Calculated properties

We ran DFT-r2SCAN on the (111) surface of MnO2 (Fd-3m) and found that its surface energy σ is 1.63 J m-2. We ran G0W0 with spin-orbit coupling on Hg3In2S6 (R3) and found that its theoretical band gap Eg is 1.60 eV. When substitutional Pt on the In site in CaFe2O4-type strontium indium oxide is calculated with the study of a defect (r2SCAN, against HSE06's band edges, with one trapped carrier's self-interaction removed), the defect formation energy (DFE) with EF at the center of the band gap, under defect-favoring growth conditions is -0.06 eV. When a (010)-oriented surface of trivanadium pentoxide (V3O5) (P2/c, monoclinic) is calculated with DFT-r2SCAN, the surface energy σ is 1.38 J m-2. When HfIn2F6 (P-3m1, trigonal) is calculated with DFT-r2SCAN, the total magnetic moment per atom is 0.00 μB per atom. When the (11-1) surface of Ni5B2 (C2/c) (no spin) is calculated with DFT-r2SCAN, the surface energy σ is 2.44 J m-2. When Ge5As2Te8 (P-3m1) is calculated with r2SCAN+D4, the total magnetic moment per atom is 0.00 μB per atom. We ran DFT-r2SCAN on the (332) surface of In3GaO6 (Ia-3) and found that its surface energy σ is 1.12 J m-2. When GdBN2 (R-3c, rhombohedral) is calculated with DFT-HSE06, the theoretical band gap Eg is 3.29 eV. When Hf7As4 (C2/m, monoclinic) is calculated with DFT-r2SCAN (remark: the magnetic order is undecided), the maximum on-site magnetic moment is 0.07 μB, the magnetization is 0.03 T and the absolute value of the spin polarization at EF is 1 %. When Nb2P4O15 (P2_1, monoclinic) is calculated with DFT-r2SCAN, the total magnetic moment per atom is 0.00 μB per atom. When PaTlO3 (Pm-3m, cubic) is calculated with a search for surface states (r2SCAN), the theoretical band gap narrowing due to unoccupied surface states is 0.00 eV, the theoretical extension of filled surface states into the gap from the valence band edge is 0.00 eV and the theoretical energy range of the band gap covered by surface states is 0.00 eV. We ran r2SCANh on ordered Ga0.25Al1.75Te4O11 (P1, triclinic) and found that its theoretical band gap Eg is 4.01 eV. When a neutral vacant Cu site in wurtzite-kesterite CZSiS (μ_Cu at the Cu-rich limit) is calculated with DFT-r2SCAN, the defect formation enthalpy ΔHf is 0.67 eV. We ran DFT-r2SCAN on Ir3NiSc4 (I4/mmm, tetragonal) and found that its cell volume per atom is 16.4 Å3/atom. When a (11-22)-oriented surface of Bi3Sr5 (P6_3/mcm, hexagonal) is calculated with DFT-PBEsol, the surface energy σ is 0.55 J m-2. We ran the study of doping limits (r2SCAN, against HSE06's band edges) on GeSiON2 (Cm, monoclinic) and found that its n-type doping limit below the CBM is 1.35 eV and its p-type Fermi level limit above Ev is 1.31 eV. We ran r2SCAN+U on CaV4O10 (P-1) and found that its theoretical smallest direct gap is 1.22 eV. When CrCaF6 (R-3, rhombohedral) is calculated with r2SCAN+U, the cell volume per atom is 14.3 Å3/atom. In experiments on it, the volume is 14.54 Å³/atom (diffraction). We ran DFT-r2SCAN on PdMnSb6 (C2/m, monoclinic) and found that its B0 is 51 GPa. We ran DFT-r2SCAN on In3Se4 (C2/m, monoclinic) and found that its elastic shear modulus is 15 GPa and its E is 38 GPa. When PrPa2O6 (P-3m1) is calculated with DFT-r2SCAN (remark: 4f moments left out; the magnetic order is undecided), the maximum on-site magnetic moment is 0.38 μB, the magnetization is 0.09 T, the absolute value of the spin polarization at EF is 100 % and the min(E_non-FM) − EFM is 0.0 meV per magnetic atom. When ZnYGe (P6_3/mmc, hexagonal) is calculated with DFT-r2SCAN, the degree of elongation of the equilibrium particle shape is 1, the flatness of the minimum-surface-energy crystal shape is 1.08, the mean specific surface energy of the Wulff polyhedron is 1.24 J m-2, the E_form (5 nm NP) is -0.576 eV/atom, the sphericity of the Wulff shape is 0.94 and the relative area of the {0001} form in the equilibrium morphology is 1.4 %. We ran r2SCAN+rVV10 on a (112)-oriented surface of SnSr2 (Pnma, orthorhombic) and found that its surface energy σ is 0.74 J m-2. When Li5Fe7O12 (C2) is calculated with r2SCAN+U, the density is 4.70 g cm⁻³ and the energy above the convex hull of competing phases is 22 meV/atom. We ran DFT-r2SCAN on a (001)-oriented surface of Hf3Si (P4_2/n, tetragonal) and found that its surface energy σ is 2.10 J m-2. When a (310)-oriented surface of Ga2Ni4Ca (P4_2/mnm, tetragonal) is calculated with DFT-r2SCAN (remark: on (310), next to Ca, Ga and Ni), the DFT-r2SCAN energy of side-by-side N2 dissociation products is -1.33 eV. We ran rev-vdW-DF2 on Nb2ZrTe6 (P-31m, trigonal) and found that its cell volume per atom is 27.3 Å3/atom. We ran HSE06, as a correction to r2SCAN+rVV10 on a (001)-oriented surface of Bi2WO10Te2 (C2/c, monoclinic) and found that its ionisation potential at the HSE06 level is 7.25 eV and its electron affinity χ calculated with HSE06 is 3.28 eV. When BiSr3N (P6_3/mmc, hexagonal) is calculated with DFT-r2SCAN, the theoretical band gap Eg is 0.75 eV. Experimentally, BiSr3N (Pm-3m) has a band gap of 0.89 eV (powder, diffuse reflectance). We ran DFT-r2SCAN on a (10-14)-oriented surface of calcite-type gallium orthoborate (on: cation) and found that its E_ads (H2O, metal/metalloid ion site) is -1.25 eV, its E_ads (NH3, metal/metalloid ion site) is -1.51 eV and its H2O adsorption energy minus NH3 adsorption energy on a metal/metalloid cation is 0.27 eV. We ran DFT-r2SCAN on AlZn2AgO4 (Pmn2_1, orthorhombic) and found that its cell volume per atom is 12.2 Å3/atom.